DFT results

Within DFT (r2SCAN), W2S3Se (P3m1) (remark: doubtful: it includes the strain energy of another functional's geometry) is found to have a formation enthalpy of -0.8 eV atom⁻¹.

BaSrZr2O6 (I-42m) was studied in DFT (r2SCAN), where its formation enthalpy equals -3.6 eV atom⁻¹.

Zn4InFeO7 (P6_3/mmc) was studied in PBE+U, where its formation enthalpy equals -1.8 eV atom⁻¹.

Nb3CO2 (P-3m1) was studied in RPBE (remark: doubtful: it includes the strain energy of another functional's geometry), where its formation enthalpy equals -1.1 eV atom⁻¹.

PbCaZrSnO6 (F-43m) was studied in DFT (PBEsol) (remark: doubtful: it includes the strain energy of another functional's geometry), where its formation enthalpy equals -2.4 eV atom⁻¹.

Within DFT (PBE), CdZrO3 (R3c) is found to have a formation enthalpy of -2.5 eV atom⁻¹.

Within DFT (LDA), cubic SrZrO3 (Pm-3m) is found to have a formation enthalpy of -3.8 eV atom⁻¹. Measurements on SrZrO3 (orthorhombic perovskite, Pnma) find a formation enthalpy of -1768 kJ/mol (powder, 298.15 K, emf third-law analysis combined with binary oxide data).

ScInN2 (R-3m) was studied in rev-vdW-DF2, where its formation enthalpy equals -1.0 eV atom⁻¹.

Within PW91, TiCoAl2 (P4/mmm) (remark: doubtful: it includes the strain energy of another functional's geometry) is found to have a formation enthalpy of -0.5 eV atom⁻¹.

Ru2Pd2Si3Ge (Pm) was studied in PET-OMat-S (machine-learned potential), where its formation enthalpy equals -0.5 eV atom⁻¹.

Within PET-OMat-S (machine-learned potential), CaFeCoAs2 (I-4m2) is found to have a formation enthalpy of -0.6 eV atom⁻¹.

Within PET-OMAD-S (machine-learned potential), SbBN2 (P3m1) is found to have a formation enthalpy of 0.3 eV atom⁻¹.

Within DFT (PBE), V2CoP (I-4) is found to have a formation enthalpy of -0.6 eV atom⁻¹.

Within SCAN, SrCaZrPtO6 (Pmmm) (remark: doubtful: it includes the strain energy of another functional's geometry) is found to have a formation enthalpy of -2.6 eV atom⁻¹.

Within DFT (LDA), Ni3Cu3Al2 (Pmm2) is found to have a formation enthalpy of -0.4 eV atom⁻¹.

Within LAK, MgAg (R-3m) (remark: doubtful: it includes the strain energy of another functional's geometry) is found to have a formation enthalpy of 0.0 eV atom⁻¹. In experiments on MgAg (B2, Pm-3m), the formation enthalpy is -37.6 kJ/mol, or -0.195 eV/atom.

Hf4PtS2Se8 (P3m1) was studied in DFT (r2SCAN) (remark: doubtful: it includes the strain energy of another functional's geometry), where its formation enthalpy equals -1.4 eV atom⁻¹.

YTiO3 (R-3c) was studied in SevenNet-0 (machine-learned potential), where its formation enthalpy equals -3.2 eV atom⁻¹.

Within DFT (r2SCAN), SrSiP (R3) (remark: doubtful: it includes the strain energy of another functional's geometry) is found to have a formation enthalpy of -0.5 eV atom⁻¹.

Within DFT (r2SCAN), Ge11Si (Cm) is found to have a formation enthalpy of 0.0 eV atom⁻¹.

CoPtNi2Si4 (P2_1/m) was studied in revPBE (remark: doubtful: it includes the strain energy of another functional's geometry), where its formation enthalpy equals -0.5 eV atom⁻¹.

Within DFT (PBEsol), SnGe5Si2 (Cm) (remark: doubtful: it includes the strain energy of another functional's geometry) is found to have a formation enthalpy of 0.0 eV atom⁻¹.

GeWS2Te2 (P3m1) was studied in MACE-MPA-0 (machine-learned potential) (remark: doubtful: it includes the strain energy of another functional's geometry), where its formation enthalpy equals -0.1 eV atom⁻¹.

RuO2 (P4_2/mnm) was studied in DFT (r2SCAN), where its formation enthalpy equals -1.2 eV atom⁻¹. Experimentally, RuO2 (P42/mnm) has a formation enthalpy of -305.1 kJ/mol (298 K, Kubaschewski thermochemical tables).